According to DFT-LDA, KTaO3 (potassium metatantalate) (space group R-3) (remark: doubtful: it includes the strain energy of another functional's geometry) has a relative total energy (Pm-3m phase taken as zero) of 80.72 meV atom⁻¹.

At the DFT (PBEsol) level, SnGeSeTe (space group R3m) (remark: doubtful: the gap is so narrow that the bands may be inverted) shows a CBM effective mass of 0.12 m_e.

At the DFT (r2SCAN) level, AuCu4 (space group I4/mmm) shows a volume per atom of 12.7 Å^3/atom.

According to DFT (r2SCAN), LaLuCo2Si2 (space group Imma) (-1.2% uniaxial strain along [100]) (remark: doubtful: two programs disagree under PBEsol) has a c-axis lattice parameter of 15.12 Å and a mean lateral strain ε_lat of 0.373 %.

According to TM, Hf2ZrVN4 (space group Pmm2) has a volume per atom of 11.0 Å^3/atom.

According to DFT (r2SCAN), InCl2Br (space group Cm) (remark: doubtful: it includes the strain energy of another functional's geometry) has a ΔHf of -1.30 eV per atom.

According to WC, CdHgZn2Te4 (space group P-42m) has a computed bandgap of 0.30 eV.

According to HISS, Ra2ZnTeO6 (space group Fm-3m) has a volume per atom of 13.9 Å^3/atom.

At the PET-MAD-S 1.6 (machine-learned potential) level, Mg2HgZnS4 (space group R3m) shows a bulk modulus K of 60 GPa.

According to DFT (r2SCAN), SnHgS2 (space group R3m) has a ΔHf of -0.26 eV per atom.

According to r²SCAN+D3(BJ)-ATM+SOC, YAlSbAsO8 (space group I-4m2) (on the lattice of YScSbAsO8) has a computed bandgap of 2.14 eV.

At the DFT (PBEsol) level, CsNaPdH2 (space group I4mm) (-0.75% biaxial strain in the (001) plane) (remark: without LO-TO splitting) shows a top zone-centre optical mode of 1767 1/cm.

At the DFT (PBEsol) level, TaWCu2 (space group Pm) shows a frequency of the lowest Γ-point optical mode (negative values denote imaginary frequencies) of 75.60 1/cm, an electron-phonon coupling constant λ of 0.390 and an electron MFP at 300 K of 6.579 nm.

At the rev-vdW-DF2 level, Zr2Se3Te (space group P3m1) (on the lattice of Pt2Se3Te) shows a DOS within ~0.2 eV of EF of 0.230 states/eV per atom.

At the Hartree-Fock level, HfSe2 (hafnium(IV) selenide) (space group R-3m) (-1.5% biaxial strain in the (0001) plane) shows a computed Eg^dir of 8.162 eV. As measured, unstrained HfSe2 (1T, P-3m1) has a smallest direct gap of 2.02 eV (reflectivity).

According to GLLB-SC, InGaAl2N4 (space group I-42m) (+1.2% biaxial strain in the (001) plane) has a computed Eg^dir of 3.262 eV.